{"compound": "RhPt₃Zn₄", "space_group": "No. 123", "method": "PBEsol", "C33 [GPa]": 238.2, "C44 [GPa]": 104.3, "isotropic Poisson ratio (VRH)": 0.371, "longitudinal wave velocity of the polycrystalline aggregate [km/s]": 4.420, "shear sound speed (polycrystalline) [km/s]": 2.001, "Θ_D (elastic) [K]": 280.9}
{"compound": "Ga₂Al₃As₄P", "space_group": "No. 160", "method": "r2SCAN", "calculated band gap E_g [eV]": 1.54}
{"compound": "Rb2TlInO4", "space_group": "P2/m", "method": "PBEsol", "electron effective mass [m_0]": 0.27}
{"compound": "Co2FeAl", "space_group": "Fm-3m", "system": "+1.5% uniaxial strain along [111]", "method": "EAM (force field)", "strain energy E_s [meV atom⁻¹]": 1.971, "uniaxial stress (tension positive) [GPa]": 3.355}
{"compound": "fergusonite lutetium niobate", "space_group": "No. 15", "system": "+2% biaxial strain in the (001) plane", "method": "PBEsol0+SOC", "calculated band gap E_g [eV]": 6.08}
{"compound": "ZnHfN₂", "space_group": "No. 122", "method": "r2SCAN", "remark": "doubtful", "directionally averaged hole effective mass (harmonic mean) [m_0]": 1.376}
{"compound": "CdGaAlSeS₂Te", "space_group": "No. 1", "system": "on the lattice of MgGaAlSeS2Te", "method": "HSE06", "calculated band gap E_g [eV]": 2.61}
{"compound": "NbNi₂Si₂", "space_group": "No. 69", "method": "PBEsol", "DOS within ~0.4 eV of E_F [states/eV per atom]": 0.572}
{"compound": "Cu₂ZnSiSe₂Te₂", "space_group": "No. 42", "method": "PBEsol", "formation enthalpy [eV/atom]": -0.24}
{"compound": "InGa₃AsBi₃", "space_group": "No. 38", "system": "+0.5% biaxial strain in the (001) plane", "method": "PBEsol", "lowest q = 0 optical phonon frequency ν_opt (minus sign if imaginary) [cm-1]": 26.14}
{"compound": "CaMg₅As₄", "space_group": "No. 164", "method": "LDA", "lowest q = 0 optical phonon frequency ν_opt (minus sign if imaginary) [cm-1]": 66.13}
{"compound": "BaAlSiF", "space_group": "No. 129", "method": "PET-MAD-S 1.6 (machine-learned potential)", "C44 [GPa]": 36.75, "isotropic Poisson ratio (VRH)": 0.245, "longitudinal wave velocity of the polycrystalline aggregate [km/s]": 4.863, "shear sound speed (polycrystalline) [km/s]": 2.825, "Θ_D (elastic) [K]": 334.3}
{"compound": "HgP2", "space_group": "P63/mmc", "system": "at 4 GPa", "method": "vdW-DF", "remark": "doubtful: it relaxed to a cell whose proportions differ from the given one's by over 8%", "V/N [A^3/atom]": 20.7}
{"compound": "GaN (gallium(III) nitride)", "system": "-2.4% uniaxial strain along [1-100]", "measured": "unstrained GaN (P63mc): volume 11.52 Å³/atom (diffraction)", "method": "PBEsol+D3", "V/N [A^3/atom]": 11.2}
{"compound": "HfTiSi", "space_group": "Fmmm", "method": "PBEsol", "DOS within ~0.2 eV of E_F [states/eV per atom]": 0.509, "polycrystalline shear modulus in the Voigt-Reuss-Hill approximation [GPa]": 100.6, "Young's modulus (Voigt–Reuss–Hill average) [GPa]": 245.4, "free-carrier plasma energy averaged over all directions [eV]": 3.112, "(ρλ)_avg over directions [10⁻¹⁶ Ω m²]": 19.29, "isotropic Poisson ratio (VRH)": 0.219}
{"compound": "In3BN2P2", "space_group": "P-4m2", "method": "BEEF-vdW", "formation enthalpy [eV/atom]": 0.12}
{"compound": "MgGe₄O₉", "space_group": "No. 5", "method": "PBEsol", "electron effective mass [m_0]": 0.31}
{"compound": "TiGe", "space_group": "No. 44", "system": "on the lattice of SnGe", "method": "HSE06", "remark": "doubtful", "calculated band gap E_g [eV]": 0.29}
{"compound": "cadmium dolomite (CdMgC₂O₆)", "method": "HSE06", "calculated smallest direct gap [eV]": 6.432}
{"compound": "KNaSrSn", "space_group": "No. 216", "method": "r²SCAN+D3(BJ)", "formation enthalpy [eV/atom]": -0.41}
{"compound": "HfThCl₈", "space_group": "No. 119", "system": "+1.5% biaxial strain in the (110) plane, other dimensions held", "method": "HSE06", "calculated band gap E_g [eV]": 4.63}
{"compound": "Ba₅PbSr₂Ta₄O₁₈", "space_group": "No. 174", "method": "r2SCAN", "formation enthalpy [eV/atom]": -3.12}
{"compound": "ordered HgS₀.₇₅Se₀.₂₅", "space_group": "No. 160", "method": "LDA", "remark": "doubtful: it includes the strain energy of another functional's geometry", "formation enthalpy [eV/atom]": -0.31}
{"compound": "SrPd₂SiAs", "space_group": "No. 107", "method": "PBEsol", "bulk modulus K [GPa]": 102}
{"compound": "Ta₂WCu", "space_group": "No. 225", "method": "r2SCAN", "mass density [g/cm^3]": 15.72, "mean NN distance [Å]": 2.755, "a-axis lattice constant [Å]": 6.361, "average Cu-site bond length (8 nearest neighbors) [Å]": 2.755}
{"compound": "BeZnGe₂As₄", "space_group": "No. 82", "method": "PBEsol", "formation enthalpy [eV/atom]": -0.14}
{"compound": "LaFeGe3", "space_group": "I4mm", "system": "-2.25% biaxial strain in the (001) plane, other dimensions held", "method": "r2SCAN", "calculated band gap E_g [eV]": 0.00}
{"compound": "CsKLi₂Cl₄", "space_group": "No. 65", "method": "HLE16", "ε_∞ (isotropic average)": 2.052, "zero-frequency electronic refractive index (directional average)": 1.433}
{"compound": "AlAsO₄ (aluminium arsenate)", "space_group": "No. 82", "system": "+1% biaxial strain in the (001) plane", "method": "HSE06", "calculated smallest direct gap [eV]": 6.484, "strain energy E_s [meV atom⁻¹]": 0.150, "half-trace of the in-plane stress tensor (compression negative) [GPa]": 0.339}
{"compound": "BaO (barium monoxide)", "space_group": "No. 136", "measured": "BaO (NaCl type, Fm-3m): smallest direct gap 3.98 eV (single crystal, 2 K, direct gap at X point)", "method": "evGW0@r²SCAN", "calculated smallest direct gap [eV]": 3.122}
{"compound": "BaPtCdSn₂", "space_group": "No. 44", "method": "MACE-MPA-0 (machine-learned potential)", "remark": "without LO-TO splitting", "highest optical phonon frequency at Γ [cm-1]": 158}
{"compound": "SnGe7Si4", "space_group": "P1", "system": "+1.6% biaxial strain in the (001) plane, other dimensions held", "method": "HISS+SOC", "calculated smallest direct gap [eV]": 0.891, "strain energy E_s [meV atom⁻¹]": 7.533, "half-trace of the in-plane stress tensor (compression negative) [GPa]": 3.249}